SevenNet-0+D3(BJ) (machine-learned potential) run on SiO2 (I41/amd), -1.6% uniaxial strain along [100] (remark: without LO-TO splitting) finished: highest-frequency Γ mode without LO–TO splitting = 955 cm⁻¹ [expt.: unstrained SiO2 (P42/mnm): highest zone-centre phonon = 966.2 cm⁻¹ (Raman)]
r2SCAN run on CuPt-ordered In2PAs (R3m, rhombohedral), +1.5% isotropic strain within the (10-10) plane finished: elastic strain energy = 4.364 meV per atom, average in-plane stress (tensile positive) = 1.705 GPa
MACE-MPA-0 (machine-learned potential) run on rutile iridium dioxide, +0.75% isotropic strain within the (001) plane (remark: without LO-TO splitting) finished: highest-frequency Γ mode without LO–TO splitting = 643 cm⁻¹ [expt.: unstrained IrO2 (rutile, P42/mnm): highest zone-centre phonon = 752 cm⁻¹ (A1g, highest of Raman-active modes only, Raman scattering)]
r2SCAN run on CrNbCSi (R3m, rhombohedral), -2.4% isotropic strain within the (0001) plane finished: magnetization M = 0.50 μB/atom
EAM (force field) run on Au2NiAg (F-43m, cubic) finished: minimum optical phonon frequency ω_min at the Γ point (imaginary modes negative) = 103.7 cm⁻¹
HSE06@PBE run on Sr2PbSnF8 (P4mm), on the lattice of Ba2PbSnF8 finished: calculated band-gap energy = 4.45 eV
MACE-MPA-0 (machine-learned potential) run on SrZrNi2Sb2 (R3m) finished: modulus of rigidity (Hill average) = 36.14 GPa, E_VRH = 90.12 GPa, c11 = 135.5 GPa, c12 = 46.70 GPa, c13 = 37.76 GPa, c33 = 62.10 GPa
PBEsol run on copper(II) oxide, sheet, in the SnO lattice finished: workfunction = 4.96 eV
PBEsol run on YInAlN3 (P3m1), -3% biaxial strain in the (0001) plane finished: electron effective mass = 0.42 m_0
PBE run on Al2NP (R-3m, rhombohedral) finished: average volume per atom = 12.1 Å^3/atom
PET-OMAD-S (machine-learned potential) run on rutile WO2 (P42/mnm), -1.2% biaxial strain in the (001) plane finished: average volume per atom = 10.8 Å^3/atom [expt.: unstrained WO2 (P21/c): volume = 11.09 Å³/atom (diffraction)]
LDA run on W3MoO12 (I4mm, tetragonal), uniaxial strain ε = -1% along [110] (remark: doubtful) finished: electron effective mass = 0.22 m_0